Simulation summary

AM05 gives the (100) face of PtPdSi2 (#31) (d_slab = 3.5 Å) a D(E) averaged from about 0.2 eV below to about 0.2 eV above EF of 0.634 states/eV per atom.
DFT (PBEsol) predicts that Y2ScInN4 (#99) has a Debye temperature ΘD from the average sound velocity of 580.8 K.
Experimentally, bulk Ta2O5 (phase not stated) has a band gap of 4.0 eV (approximate). HSE06@PBE gives the (010) surface of Ta2O5 (Pmmn) (6.6 Å film) a theoretical band-gap energy of 3.7 eV.
WC gives MgSc (#123) (remark: doubtful: it includes the strain energy of another functional's geometry) a mixing enthalpy (reference states: Sc and Mg, both in space group P63/mmc) of -27.52 meV per atom.
HSE06@PBE predicts that the (11-20) face of ordered In0.5Al0.5N (#156) (d_slab = 6.6 Å) has a CBM depth below vacuum of 4.0 eV.
RPBE gives the (11-20) face of B2AsSb (#160) (d_slab = 5.3 Å) a WF of 5.0 eV.
MACE-MPA-0+D3(BJ) (machine-learned potential) gives Ba3SiO5 (I4/mcm) a formation energy per atom of -3.1 eV atom⁻¹.
In the lab, SiO2 (amorphous) shows an ionisation energy of 9.4 eV. HSE06@PBE gives the (110) face of orthorhombic tridymite (silicon dioxide) (#20) (d_slab = 4.4 Å) an ionization potential of 9.7 eV.
DFT (PBE) predicts that a Sb_Sn center in ordered Sn0.5Ge0.5 (#166) (on 1 of 14 sublattice sites) has a substitution energy of 0.0 eV.
DFT (PBE) gives a neutral Va_Ge center (site 1 of 2) in HfZrGe2O8 (#82) (24-atom host supercell) a M_tot per cell of 4 μ_B.
DFT (PBE) predicts that Sc2Hf5ZrN2 (#38) (remark: doubtful: the average over energy may be far from the value at the Fermi level itself, and can even change the other way) has a D(E) averaged from about 0.4 eV below to about 0.4 eV above EF of 0.680 states/eV per atom.
DFT (PBE) gives ordered Li2S0.5Se0.5 (#166) a cell volume per atom of 17 Å³ per atom.
PET-MAD-S 1.6 (machine-learned potential) predicts that Rb2CaZnBr6 (#225) has a B0 of 27 GPa.
DFT (PBEsol) gives the (100) face of FeB-type hafnium monosilicide (#62) (d_slab = 6.8 Å) a mean nearest-neighbour distance of 2.521 angstrom, a z_max − z_min of the slab's atomic positions of 5.187 angstrom and a min. internuclear distance of 2.413 angstrom.
PBE+D3(BJ) predicts that a sheet of BiSbSe3 (R3m) (3 layers) has a cleaving energy of 0.4 J m⁻².
DFT (PBEsol) gives a slab cut parallel to the (100) plane of MnP (manganese phosphide) (~8 Å thick, outermost P replaced by B) a D(E) averaged from about 0.2 eV below to about 0.2 eV above EF of 0.724 states/eV per atom, a degree of spin polarisation around EF of -22.25 % and a largest on-site spin moment of 2.022 μ_B.
DFT (PBE) gives the (010) surface of GaAl2PAs2 (Imm2) (18.0 Å film) an ionization potential of 5.3 eV.
AM05 gives the (11-20) face of WC-type niobium mononitride (d_slab = 8.8 Å) a D(E) averaged from about 0.2 eV below to about 0.2 eV above EF of 0.541 states/eV per atom.
In experiments on Cs2PbSnI6 (alloy, Pnma), the band gap is 1.35 eV (film, optical absorption onset). HSEsol gives Cs2PbSnI6 (P4/mmm) a theoretical band-gap energy of 1.3 eV.
DFT (PBEsol) gives ordered Si0.5Sn0.5 (#51) a formation energy per atom of 0.1 eV atom⁻¹.
RPBE gives the (110) face of rutile iridium dioxide (d_slab = 12.8 Å) a D(E) averaged from about 0.2 eV below to about 0.2 eV above EF of 0.643 states/eV per atom.
DFT (PBEsol) predicts that the (11-20) face of Ge7C (#156) (d_slab = 3.8 Å) has a surface energy γ of 0.6 J m⁻².
r2SCAN meta-GGA predicts that the (110) surface of SnSiO4 (C2221) (5.1 Å film) has a surface energy γ of 0.5 J m⁻².
RPBE predicts that the (11-20) face of CuTaO3 (#167) (d_slab = 5.2 Å) has an ionization potential of 5.4 eV.